Calculations on L10 PdNi [P4/mmm, No. 123] with LDA yield a calculated band gap of 0.00 eV.

Calculations on Re₄S₂Se₃Te₃ [P3m1, No. 156] with PBE yield a density of states within about 0.4 eV of the Fermi energy of 0.803 states/eV per atom.

Calculations on YInN₂ [R3̄m, No. 166] (external pressure of 3 GPa) with GW (G0W0@PBE) yield a calculated band gap of 2.48 eV.

Calculations on WRu [R-3m] with PBEsol yield a volume per atom of 14.6 A^3/atom.

With PBEsol, we obtain for sillimanite (Al2SiO5) [Pnma] (-3% biaxial strain in the (100) plane) a volume per atom of 10.2 A^3/atom. Experiment gives unstrained Al2SiO5 (Pnma) a volume of 10.35 Å³/atom (diffraction).

Calculations on NbWO₄ [Cmmm, No. 65] (ε_biax = +2% in the (001) plane) with PBE yield a calculated band gap of 0.00 eV.

Calculations on TiMoCu₂ [P4mm, No. 99] with SevenNet-0 (machine-learned potential) (remark: doubtful: it relaxed to a cell whose proportions differ from the given one's by over 8%) yield an elastic tensor component C44 of 51.76 GPa, a ν (Hill average) of 0.394, an aggregate compressional wave velocity VP of 5.434 km s⁻¹, a speed of sound (shear waves, polycrystal) of 2.271 km s⁻¹ and a ΘD (elastic) of 318.0 K.

Calculations on NbP [P6̄m2, No. 187] with SevenNet-l3i5 (machine-learned potential) yield a formation energy of -1.04 eV atom⁻¹.

With PBEsol, we obtain for MgZn₃S₂Se₂ [Amm2, No. 38] a volume per atom of 21.6 A^3/atom.

With r2SCAN+D3(BJ), we obtain for Au₅HCl₄ [I4/mmm, No. 139] a cell parameter a of 10.88 Å, a c of 3.990 Å, a density of 7.927 g/cc, a mean distance to the closest neighbouring atom of 2.188 Å, a shortest Cl–X distance (X in the first shell) of 2.439 Å and a d_max from Cl to its first coordination shell of 2.439 Å.

With PBE, we obtain for PbRuO3S [Amm2] a net spin moment of 0.23 μB per atom.

Calculations on KNaBr3 [R-3c] with PBE yield a formation energy of -1.24 eV atom⁻¹.

Calculations on a 2D sheet of ScBiSb₂Te₆ with PBE (remark: doubtful) yield a CBM depth below vacuum of 3.96 eV.

Calculations on Co₅Pt₂Cu [P3m1, No. 156] with PBEsol yield a cell parameter a of 2.596 Å, a c of 16.44 Å, a density of 12.95 g/cc, a mean distance to the closest neighbouring atom of 2.488 Å, a shortest Co–X distance (X in the first shell) of 2.397 Å and a d_max from Co to its first coordination shell of 2.639 Å.

With PBE, we obtain for Al₂B₃N₃P₂ [Cm, No. 8] a lowest optical-branch frequency at the BZ center (negative for an imaginary mode) of -110.5 cm-1.

With PBEsol, we obtain for Hg₂ZnTe₃ [Imm2, No. 44] a formation energy of -0.35 eV atom⁻¹.